Calculated properties

| formula | symmetry | system | observed | method | remark | result |
|---|---|---|---|---|---|---|
| BiAgCl₄ | - | 2D form, +4% uniaxial strain along a shortest lattice vector | - | DFT (PBE) | - | strain-induced change in total energy 5.818 meV/atom; σ_2D (uniaxial, tensile positive) 0.862 N/m |
| cubic tantalum arsenide | Fm3̄m | - | - | PET-OMat-S (machine-learned potential) | - | G_VRH 45.73 GPa; Hill Young's modulus E_H 124.8 GPa; relative energy E_rel (reference: I41md structure) 569.5 meV/atom; Voigt-Reuss-Hill Poisson ratio ν_VRH 0.364 |
| monoclinic NbTaAsN | Pc | - | - | PET-OMat-S (machine-learned potential) | - | bulk modulus K 130 GPa |
| Pt4GeSi3 | Pm | - | - | DFT (PBE) | doubtful: it includes the strain energy of another functional's geometry | ΔH_f -0.60 eV/atom |
| tetragonal PbNi₆O₈ | I4/m | - | - | DFT (r2SCAN) | - | maximum spin magnetic moment on a single atom 0.010 Bohr magnetons |
| monoclinic ordered In₀.₂₅Ga₀.₂₅Al₀.₅As₀.₇₅Sb₀.₂₅ | P2₁ | at 4.5 GPa | - | GLLB-SC | - | calculated lowest direct band-gap energy E_dir 1.673 eV |
| tetragonal ordered InP₀.₅As₀.₅ | P4̄m2 | at 0.5 GPa | - | GFN1-xTB (tight binding) | without LO-TO splitting | highest optical phonon frequency at Γ 331 cm-1 |
| HfTi2NbO8 | Cmmm | - | - | DFT (PBEsol) | - | net magnetization 0.07 μB per atom |
| orthorhombic VAgK₂Se₄ | Fddd | - | - | AM05 | - | ΔH_f -0.82 eV/atom |
| monoclinic Ni₃PtGe₄ | Pm | - | - | rSCAN | - | DOS within ~0.2 eV of E_F 0.307 states/eV per atom |
| monoclinic ordered Zr₀.₂₅Ti₀.₇₅O₂ | C2/m | at 12 GPa | - | GW (G₀W₀@PBE) | - | calculated lowest direct band-gap energy E_dir 3.833 eV |
| 3R-molybdenum disulfide | R3m | - | MoS2 (P63/mmc): highest zone-centre phonon 470 cm⁻¹ (300 K, infrared reflectivity) | rev-vdW-DF2 | without LO-TO splitting | highest optical phonon frequency at Γ 457 cm-1 |
| monoclinic ordered MoS₁.₂₅Se₀.₇₅ | Pm | -0.8% biaxial strain in the (001) plane | - | PBE+D3(BJ) | - | volume per atom 18.0 Å3/atom |
| YGaN2 | P3m1 | - | - | DFT (r2SCAN) | - | calculated VBM–CBM gap 1.33 eV |
| TiSiC2 | P63mc | - | - | DFT (PBE) | - | volume per atom 11.9 Å3/atom |
| trigonal GeBiSb₃Te₇ | P3m1 | +1% biaxial strain in the (0001) plane | - | PBE0@PBE | doubtful: the step to a band edge, which was taken from another method's bands, may not hold here | calculated VBM–CBM gap 0.74 eV |
| cubic ordered Ba₀.₅Ca₀.₅Zr₀.₅Ti₀.₅O₃ | F4̄3m | on the lattice of BaSrZrTiO6 | - | DFT (PBEsol) | without LO-TO splitting | highest optical phonon frequency at Γ 807 cm-1 |
| hexagonal Cu₄Hf₃Ge₂ | P6̄2m | - | - | PET-OMAD-S (machine-learned potential) | - | ΔH_f -0.48 eV/atom |
| monoclinic ordered Cd₀.₅Zn₀.₅Se₀.₅Te₀.₅ | Pm | +1% biaxial strain in the (001) plane | - | DFT (PBE) | - | maximum distance from Se to its first-shell neighbors 2.694 Å; ε_⊥ (normal to the (001) plane) -0.865 % |
| monoclinic ordered MgBr₀.₅Cl₁.₅ | Pm | - | - | DFT (r2SCAN) | - | calculated VBM–CBM gap 5.73 eV |
| orthorhombic ordered Ta₀.₅Nb₀.₅VN₂ | Pmm2 | +3% biaxial strain in the (001) plane, other dimensions held | - | DFT (PBEsol) | - | calculated VBM–CBM gap 0.00 eV |
| NiCuAl2 | P4/mmm | +4.5% biaxial strain in the (001) plane | - | DFT (PBEsol) | - | volume per atom 12.7 Å3/atom |
| orthorhombic ordered Ge₀.₅Si₀.₅O₂ | Cmmm | +1% uniaxial strain along [100] | - | hybrid DFT (HSE06) | - | calculated VBM–CBM gap 4.32 eV |
| B2 LiAu | - | - | - | BLYP | doubtful | mean Fermi speed 11.17 10⁵ m/s |
| SrZrFe4 | F-43m | spins ferromagnetic | - | DFT-LDA | - | net magnetization 1.13 μB per atom |
| Ga₅SbSe₉ | - | 2D form | - | DFT (PBEsol) | doubtful | electron affinity χ 4.61 eV |
| hexagonal tungsten trisulfide | P6/mmm | - | - | DFT-LDA | - | volume per atom 26.8 Å3/atom |
| orthorhombic NbVO₄ | Cmmm | - | - | DFT-LDA | - | DOS within ~0.2 eV of E_F 0.583 states/eV per atom; spin polarisation in the vicinity of the Fermi level 71.61 % |
| Ti2GeO6 | C222 | - | - | DFT (PBE) | - | volume per atom 19.2 Å3/atom |
| TiRu2IrO8 | Cmm2 | - | - | DFT-LDA | - | unit-cell parameter a 6.335 Å; b lattice parameter 6.387 Å; lattice constant c 6.068 Å; density ρ 7.713 g/cm³; average nearest-neighbor distance 1.930 Å |
| tetragonal Au₆CoSi | P4/mmm | - | - | DFT-LDA | - | volume per atom 15.7 Å3/atom |
| orthorhombic TiGeO₄ | Cmmm | -1% biaxial strain in the (100) plane | - | GW (G₀W₀@PBEsol) | - | calculated lowest direct band-gap energy E_dir 2.898 eV |